GGA-PBEsol run on Cd4PdCa5 (P4/mmm) finished: formation enthalpy = -0.40 eV per atom
PBE0 run on As4GeS8 (F-43m), at 1.5 GPa finished: theoretical band gap = 2.18 eV
HSE06 hybrid DFT run on Sc2S3 (Fddd), -1.2% biaxial strain in the (001) plane finished: theoretical band gap = 1.88 eV [experimental value: unstrained Sc2S3 (Fddd): band gap 2.53 eV (powder, diffuse reflection spectroscopy)]
GGA-PBEsol run on cubic ScN, +1.5% biaxial strain in the (110) plane finished: mean density of states in a window of roughly ±0.2 eV centred on E_F = 0.028 states/eV per atom, energy relative to the unstrained structure = 7.457 meV atom⁻¹, avg. in-plane stress (+ = tension) = 7.001 GPa
r2SCAN meta-GGA run on V (Fm-3m) finished: D_calc = 6.147 g/cm^3, average nearest-neighbor distance = 2.690 Å, unit-cell parameter a = 3.804 Å, shortest V–X distance (X any atom) = 2.690 Å [experimental value: V (bcc, Im-3m): density 5.96 g/cm³ (298 K)]
HSE06 hybrid DFT run on NbLu2LiO6 (P2_1/c), +1.6% biaxial strain in the (010) plane finished: mean atomic volume = 12.0 Å³/atom
vdW-DF-cx run on PdCo7 (P-6m2) finished: mean density of states in a window of roughly ±0.2 eV centred on E_F = 0.864 states/eV per atom, electron spin polarization in an energy window around E_F = -63.90 %, highest spin moment of any atom = 1.648 μ_B
PET-OMat-S (machine-learned potential) run on MnAuPd (I4mm) (remark: not the ground state) finished: mean atomic volume = 16.0 Å³/atom
rMS-RPBEl run on LiYbCd (P-6m2), -4.5% uniaxial strain along [11-20], other dimensions held finished: mean density of states in a window of roughly ±0.2 eV centred on E_F = 0.669 states/eV per atom
r2SCAN meta-GGA run on Pt7Mn (Cmmm), +1.5% biaxial strain in the (001) plane, other dimensions held finished: mean density of states in a window of roughly ±0.2 eV centred on E_F = 1.042 states/eV per atom, electron spin polarization in an energy window around E_F = 11.47 %, highest spin moment of any atom = 3.974 μ_B
GGA-PBEsol run on PtTiO4 (Imm2) finished: mean atomic volume = 10.6 Å³/atom
BEEF-vdW run on Ba2WCuO6 (I4/mmm), +2% biaxial strain in the (001) plane finished: total magnetic moment per atom = 0.10 Bohr magnetons per atom